orthorhombic BaAu2SnS4(010) slab in #23, 3.8 Å film; DFT-PBEsol; surface formation energy 0.19 J/m2
cubic CsKLiAlH6 in #216; SevenNet-0+D3(BJ) (machine-learned potential) (remark: doubtful: the cell and its end members may not have kept one structure); ΔH_mix relative to K2LiAlH6 (Fm-3m) and Cs2LiAlH6 (Fm-3m) 13.96 meV per atom
Sc3In5 in Cmmm, neutral Sc-on-In antisite (site 3 of 3), 32-atom cell, Sc-rich; DFT-HSE06 (remark: doubtful: it includes the strain energy of another functional's geometry); E_f -0.36 eV
hexagonal Hf3O in #182, point defect F_O, 1 in 6; DFT (LDA); electronic density of states near the Fermi level (within about 0.4 eV) 0.565 states/eV per atom
orthorhombic PtNi4CuAl4 in #38; DFT-PBEsol; bulk modulus B0 183 GPa
Hf3Co2Ni2Si5 in Pmm2, neutral Si-on-Co antisite (next to 2 Hf and 6 Si), 24-atom cell, from the pure elements; SevenNet-l3i5 (machine-learned potential); E_f 1.47 eV
tetragonal MgZnO2(100) slab in #115, 11.3 Å film; PBEsol+D3(BJ) (remark: doubtful: it includes the strain energy of another functional's geometry); surface formation energy 1.54 J/m2
AgCd2GaSe4 in I-42m, (100) surface, 12.0 Å film; HISS; CBM depth below vacuum 4.76 eV
tetragonal TaNb6(100) slab in #139, 6.5 Å film; DFT-PBEsol (remark: doubtful: the cells may differ in a second way, such as a distortion that only some of them made, so their differences needn't come from the stated change); surface formation energy 2.82 J/m2
OI-HfO2(010) slab, 10.0 Å film; GW (G₀W₀@PBEsol); calculated energy gap 5.77 eV [experimental value: bulk HfO2 (phase not stated): band gap 5.65 eV (300 K)]
tetragonal Ti3Au5 in #123; WC; electronic density of states near the Fermi level (within about 0.4 eV) 0.875 states/eV per atom; spin polarization P close to the Fermi level 12.59 %; max. atomic spin moment ms 0.355 μB
cinnabar-phase CdTe, point defect Ga_Cd, 1 in 12; DFT-r2SCAN; unit-cell parameter a 4.537 angstrom; cell parameter along the c axis 10.52 angstrom; average bond length at the dopant site (4 nearest neighbors) 2.826 angstrom; relative change in volume per atom -0.202 %
monoclinic Ge2Si in #8; SCAN+rVV10; calculated largest energy gap near the Fermi level 0.389 eV; calculated energy of the lowest unoccupied state relative to the highest occupied state 0.389 eV
tetragonal TaNbW6 in #123, neutral point defect V_Nb, 32-atom cell; OFR2; electronic density of states near the Fermi level (within about 0.4 eV) 0.549 states/eV per atom
TaS2, point defect N_S in a sheet, 7.14% N; DFT-r2SCAN (remark: doubtful: the average over energy may be far from the value at the Fermi level itself, and can even change the other way); electronic density of states near the Fermi level (within about 0.4 eV) 0.248 states/eV per atom
ScAgP2Se6, point defect Te_Se in a sheet, 1 in 18; DFT-HSE06; CBM depth below vacuum 3.64 eV
NiAs-type MgSe in P63/mmc; HISS+SOC; calculated smallest valence-to-conduction band gap at the same k-point 3.856 eV [experimental value: MgSe (zincblende, F-43m): band gap 4.0 eV]
tetragonal Co4Ni5(100) slab in #139, 7.4 Å film; DFT-r2SCAN; average nearest-neighbor distance 2.376 angstrom; height difference between the highest and lowest nuclei in the film 6.011 angstrom; shortest interatomic distance 2.307 angstrom
rhombohedral CoNi3 in #166; DFT-r2SCAN; volume 10.6 Å³ per atom
Cd2Zn2S3Te in R3m; optB86b-vdW; calculated energy of the lowest unoccupied state relative to the highest occupied state 0.000 eV
CdO in Fm-3m; RPA@r2SCAN; enthalpy of formation -1.26 eV atom⁻¹ [experimental value: formation enthalpy -258.4 kJ/mol, or -1.339 eV/atom (cubic, 298 K)]
cubic U3ReO12 in #229; DFT-r2SCAN (remark: doubtful); electronic density of states near the Fermi level (within about 0.4 eV) 0.365 states/eV per atom; spin polarization P close to the Fermi level 71.74 %
rhombohedral Ba2BiTaO6, neutral point defect Ta_Ba, 40-atom cell; DD-RSH-CAM; calculated largest energy gap near the Fermi level 1.815 eV; total spin moment per cell 1 μB; max. atomic spin moment ms 0.519 μB [experimental value: Ba2BiTaO6 (R-3): band gap 3.2 eV (film, 40 nm, optical absorption)]
MoRu2Ni2 in I4mm, (110) surface, 7.4 Å film; v2-sregTM; work function φ 4.84 eV